First-principles data

crystal, symmetry, case, theory, remark, result, observed
LiH2N, "Fddd, no. 70", -, GGA-PBEsol, -, maximum phonon frequency at Γ (simulation cell) 3391 cm-1, -
Mo4SSe7, "P3m1, no. 156", "neutral H at an interstitial site (H_{i}), 36-atom simulation cell, with respect to the elemental phases", PBE+D3(BJ), -, formation energy 1.04 eV, -
AlB2-type ThAl2(11-20) surface, -, 6.6 Å thick film, r2SCAN+rVV10, -, electronic DOS in a window of about ±0.2 eV centered on the Fermi energy 0.924 states/eV per atom, -
LiZn3(0001) surface, "P6_3/mmc, no. 194", 4.4 Å thick film, LDA, -, electron work function 3.85 eV, -
YTaC2, "R-3m, no. 166", "B substituting for C (B_{C}), 1-in-14 replacement", SevenNet-l3i5 (machine-learned potential), -, ΔE_sub 0.60 eV, -
wurtzite SnC, P63mc, "(11-20) surface, 3.5 Å film, hydrogen-capped", GGA-PBEsol, -, IP 5.45 eV, -
In3Ga2, I4/mmm, "Sn substituting for In (12-fold site), 1 in 15", PBE+D3(BJ), doubtful, electronic DOS in a window of about ±0.4 eV centered on the Fermi energy 0.413 states/eV per atom, -
hafnium carbide, "I4/mmm, no. 139", with +1% equibiaxial strain applied parallel to (001), GGA-PBE, -, electronic DOS in a window of about ±0.4 eV centered on the Fermi energy 0.148 states/eV per atom, -
Pd2Si, P-62m, -, GGA-PBE, -, electronic DOS in a window of about ±0.2 eV centered on the Fermi energy 0.237 states/eV per atom, -
Mn2PdNi, "P4/mmm, no. 123", -, PET-OMat-S (machine-learned potential), -, heat of formation -0.12 eV per atom, -
ZrTiSiGe(010) surface, "P2_1/m, no. 11", 7.4 Å thick film, revPBE, doubtful: it includes the strain energy of another functional's geometry, surface energy per unit area 1.48 J/m^2, -
bismuth sulfide, "R-3m, no. 166", -, PET-OMat-S+D3(BJ) (machine-learned potential), -, atomic volume 25.5 Å³ per atom, Bi2S3 (Pnma): volume = 25.36 Å³/atom (diffraction)
rock-salt silver chloride(001) surface, -, 13.6 Å thick film, HSE06@PBE, -, theoretical bandgap energy 2.45 eV, bulk AgCl (Fm-3m): band gap = 3.3 eV (approximate)
Sb3AsTa4O16, P2, -, MACE-MPA-0 (machine-learned potential), -, maximum phonon frequency at Γ (simulation cell) 898.8 cm-1, -
V2MoReS8, -, isolated sheet, rev-vdW-DF2, -, mixing enthalpy ΔH_mix with respect to Mo3ReS8 and V3ReS8 in the same 2D structure -29.80 meV/atom, -
In2MnFeO6, "P-6m2, no. 187", -, GGA-PBE, not the ground state, electronic DOS in a window of about ±0.4 eV centered on the Fermi energy 0.200 states/eV per atom; spin polarization ratio near the Fermi energy -9.35 %; largest local magnetic moment (spin contribution) 3.652 μB, -
YNiAl, "P-62m, no. 189", "neutral Al on the Ni site (Al_{Ni}) (9-fold site), periodic cell with 27 atoms", WC, -, electronic DOS in a window of about ±0.4 eV centered on the Fermi energy 0.683 states/eV per atom, -
monoclinic Nb6C5, -, -, GGA-PBE, -, electronic DOS in a window of about ±0.4 eV centered on the Fermi energy 0.336 states/eV per atom, -
nickel germanide, "Pmmn, no. 59", -, GGA-PBE, -, heat of formation -0.21 eV per atom, -
Zn3SSe2, Cmc21, "(100) surface, 11.7 Å film", PET-OMAD-S+D3(BJ) (machine-learned potential), -, surface energy per unit area 0.64 J/m^2, -
CsCl-type TiFe, -, -, GGA-PBEsol, -, electronic DOS in a window of about ±0.2 eV centered on the Fermi energy 0.291 states/eV per atom; mean Fermi velocity ⟨v_F⟩ 4.695 10⁵ m/s, -
β-antimony tetroxide(001) surface, -, 3.9 Å thick film, GGA-PBEsol, -, electron work function 6.07 eV, -
delafossite copper indium oxide(11-20) surface, "R-3m, no. 166", 10.1 Å thick film, r²SCAN, -, E_vac − E_CBM 4.02 eV, -
α-germanium telluride(11-20) surface, "R3m, no. 160", 10.6 Å thick film, GGA-PBE, -, IP 4.89 eV, -